Lattice constant a, by material and method

Mo3Te4 (R-3): calculated: DFT (r2SCAN) 10.38 Å; DFT-PBEsol 10.11 Å | lab: 10.2 Å; 10.179 Å (293 K, diffraction)
Mo2GaC MAX phase (P63/mmc): calculated: DFT (r2SCAN) 3.062 Å; DFT-PBE 3.062 Å; DFT-PBEsol 3.036 Å | lab: 3.01 Å (powder)
SmBi2O4Br (P4/mmm): calculated: DFT-PBEsol 3.891 Å | lab: 3.908 Å (diffraction)
InLiSn (F-43m): calculated: DFT (r2SCAN) 6.492 Å | lab: 6.676 Å (MgAgAs type)